Calculated properties

formula; symmetry; case; functional; average volume per atom [Å³/atom]; experimental value
L10 FeNi; -; -; LDA; 10.3; volume 11.49 Å³/atom (diffraction)
RuNiCu2; P4/mmm; at 6 GPa; MACE-MPA-0 (machine-learned potential); 11.8; -